Calculated properties

CaPt2 in P63/mmc by DFT (PBEsol) -> density of states within about 0.4 eV of the Fermi level 0.568 states/eV per atom
CsRbNa2Cu2P2 in Pm by MACE-MPA-0 (machine-learned potential) -> shear modulus (Hill average) 9.36 GPa, Young's modulus (Hill average) 24.35 GPa, highest zone-centre vibration of the computed cell 342.6 cm⁻¹, energy of mixing from CsNaCuP and RbNaCuP in the P21/m structure 2.736 meV/atom, Poisson's ratio (Hill average) 0.301, longitudinal speed of sound in a polycrystal 3.130 km/s
LiC6(10-10) slab in P6/mmm, 3.7 Å slab by r2SCAN meta-GGA -> work function 6.39 eV
stannite Cu2CdGeSe4 in I-42m, Bi substituting for Cd, 1 in 5 by TASK -> net spin moment of the cell 1 μB, largest spin moment on one atom 0.210 μB
cubic KTO, Cs_K center, x_Cs = 14.3% by DD-r2SCANH -> calculated widest gap near the Fermi level 3.960 eV, calculated gap between filled and empty levels 3.960 eV; vs expt.: KTaO3 (Pm-3m): band gap 3.6 eV (n-type)
rhenium trioxide in P6/mmm by OFR2 -> calculated band gap 0.00 eV; vs expt.: ReO3 (phase not stated): band gap 0 eV (metallic, no gap)
Ra2Si in Fm-3m by HSE06 hybrid DFT (remark: doubtful: the gap is so narrow that the bands may be crossed or inverted) -> calculated band gap 0.11 eV
Zr6RuTeSe in P-6 by r2SCAN meta-GGA -> formation energy -0.74 eV/atom
Sc2CrO6 in I-42m by DFT (PBEsol) -> calculated band gap 1.95 eV
FeCoP4 in P2/m by WC -> density of states within about 0.4 eV of the Fermi level 0.346 states/eV per atom, spin polarisation near the Fermi level 13.31 %, largest spin moment on one atom 0.178 μB
Ta2W9Mo in P-3m1 by r2SCAN+D3(BJ)-ATM -> density of states within about 0.4 eV of the Fermi level 0.372 states/eV per atom
W3Mo2S5Se5 in Cm, 2D slab, 1 ML by r2SCAN+D3(BJ)-ATM -> mean electron effective mass 0.41 m_e
Ca2Sc2Sb2P in I4/mmm, (100) surface, 7.2 Å film by SG4 (remark: doubtful: it includes the strain energy of another functional's geometry) -> surface energy 0.76 J/m2
B2 VRu(110) slab, 16.8 Å slab by DFT (PBEsol) -> work function 4.75 eV
In2NAs(110) slab in Pmc21, 13.5 Å slab by r2SCAN meta-GGA -> surface energy 0.54 J/m2
Sc4ZrRh5 in P4/mmm, Nb_Zr center, 1/4 substitution by r2SCAN meta-GGA -> lattice constant a 3.222 Å, lattice constant c 16.11 Å, mean distance from the doped site to its 8 nearest neighbours 2.762 Å, change in volume per atom -0.713 %
CaTi2O4 in Cmcm, Na_Ti center, 1/12 substitution by DFT (PBEsol) -> density of states within about 0.4 eV of the Fermi level 0.383 states/eV per atom
Pt2Cu in P3m1, Pd_Pt center (site 1 of 4), 1/24 substitution by DFT (PBEsol) -> substitution energy 0.00 eV
Zr3NbC2N2 in R-3m by PBEsol+DMFT -> largest lasting moment of a d shell in the paramagnet 0.043 μB, largest instantaneous moment of a d shell 1.654 μB
Ti6RuCu5 in Cm, neutral Ru_Cu center (site 3 of 3), supercell size: 36 atoms, reference: pure elements by r2SCAN meta-GGA -> formation energy -0.12 eV
RhCu2Al3 in P-3m1, neutral N_i center, supercell size: 36 atoms, reference: pure elements by r2SCAN meta-GGA -> formation energy 0.96 eV
ScPdSi(11-20) slab in P-6m2, 8.4 Å slab by HSE06 hybrid DFT -> density of states within about 0.2 eV of the Fermi level 0.274 states/eV per atom
Fe2Co3Pd3(11-20) slab in P3m1, 6.6 Å slab by HSE06 hybrid DFT -> density of states within about 0.2 eV of the Fermi level 0.259 states/eV per atom, spin polarisation near the Fermi level -5.34 %, largest spin moment on one atom 3.405 μB
InPbClI2 in Cmcm by rVV10 -> calculated band gap 2.02 eV
Pt5NiGe3(010) slab in Amm2, 17.3 Å slab by HISS (remark: doubtful: it includes the strain energy of another functional's geometry) -> surface energy 1.50 J/m2
Cs2CaCl2IBr in Cmcm by r2SCAN meta-GGA -> formation energy -2.35 eV/atom
Mg2LaPd in Cmcm, Pb substituting for Mg, 1 in 12 by DFT (PBEsol) -> substitution energy -0.47 eV
InAl8(100) slab in I4/mmm, 13.2 Å slab by r2SCAN meta-GGA (remark: doubtful: it includes the strain energy of another functional's geometry) -> surface energy 0.91 J/m2
MgY4Zn2Al(10-10) slab in R-3m, 7.3 Å slab by DFT (PBEsol) -> density of states within about 0.2 eV of the Fermi level 1.095 states/eV per atom
CoCuSn4(101) slab in P4/mmm, 14.4 Å slab by r2SCAN meta-GGA -> mean distance to the nearest neighbour 2.657 Å, distance between the film's outermost nuclei 12.81 Å, shortest distance between two atoms 2.541 Å
Zr3Pd5(110) slab in P4/mmm, 9.7 Å slab by HSE06 hybrid DFT -> calculated band gap 0.00 eV
BaH2TeO2F4 in Pmn21 by rMS-RPBEl -> calculated smallest direct gap 5.261 eV; vs expt.: optical gap 5.9 eV